Calculated properties

[r2SCAN] As3Ga8P3Sb2 (Pm, No. 6): average volume per atom = 23 Å³/atom
[r2SCAN] Sn2AsPCl2, sheet: ΔE_f = -0.5 eV per atom
[r2SCAN] wurtzite AsGa (P6_3mc, No. 186): average volume per atom = 23 Å³/atom; vs experimental value: AsGa (F-43m): volume = 22.59 Å³/atom (diffraction)
[HSE06+D3(BJ)-ATM] Hg2Nb2O7 (Fd-3m), +0.5% biaxial strain in the (001) plane (remark: doubtful: it includes the strain energy of another functional's geometry): elastic strain energy = 1.873 meV per atom
[SevenNet-l3i5 (machine-learned potential)] Al2As3Ga4P3 (P3m1, No. 156), on the lattice of In4Al2P3As3: Hill-averaged shear modulus G_H = 33.14 GPa, polycrystalline Young's modulus (Hill) = 73.29 GPa, elastic tensor component C11 = 79.03 GPa, elastic tensor component C12 = 10.39 GPa, elastic tensor component C13 = 6.51 GPa, elastic tensor component C33 = 74.36 GPa
[PBE0] CdPbSSe (R3m, No. 160), +3% biaxial strain in the (0001) plane, other dimensions held: theoretical minimum direct band gap = 2.134 eV
[PBE] FeMnTe2 (P-3m1, No. 164), +1% uniaxial strain along [0001], other dimensions held: magnetic moment = 1.2 μB per atom
[r2SCAN] Mn2O4Zn (I4_1/a, No. 88) (remark: not the ground state): ρ_calc = 5.292 g/cm^3, average distance from each atom to its closest neighbor = 1.938 Å, lattice parameter along the a axis = 6.053 Å, unit-cell edge length c = 8.195 Å, mean bond length between the Zn site and its 4 nearest neighbours = 1.987 Å; vs experimental value: Mn2O4Zn (hetaerolite, I41/amd): density = 5.23 g/cm³ (calculated from X-ray cell)
[PBE+D3(BJ)] BiGaIn2Se6 (R3, No. 146): theoretical minimum direct band gap = 0.899 eV
[PBE] Pt: average volume per atom = 16 Å³/atom; vs experimental value: volume = 15.09 Å³/atom (diffraction)
[PBE+D3(BJ)] AlB3N4 (P-6m2, No. 187): average volume per atom = 11 Å³/atom
[PBEsol] HfTiO4 (P4/mmm): average volume per atom = 10 Å³/atom
[PBE+U] BFeO3Rb (P2_12_12_1, No. 19): ΔE_f = -2.2 eV per atom
[LDA] Ta2Si3C3Sn2 (R3m): average volume per atom = 15 Å³/atom
[r2SCAN] AgAu3In2 (C2/m, No. 12), at 6 GPa (remark: doubtful: two programs disagree under PBEsol): lattice parameter along the a axis = 8.913 Å, cell length b = 5.141 Å, unit-cell edge length c = 5.648 Å, ρ_calc = 13.97 g/cm^3, average distance from each atom to its closest neighbor = 2.785 Å, shortest Au nearest-neighbour distance = 2.766 Å
[PBEsol] CuRu2Ti (R3m, No. 160): ρ_calc = 9.550 g/cm^3, average distance from each atom to its closest neighbor = 2.632 Å, lattice parameter along the a axis = 2.676 Å, unit-cell edge length c = 26.38 Å, mean bond length between the Ru site and its 12 nearest neighbours = 2.668 Å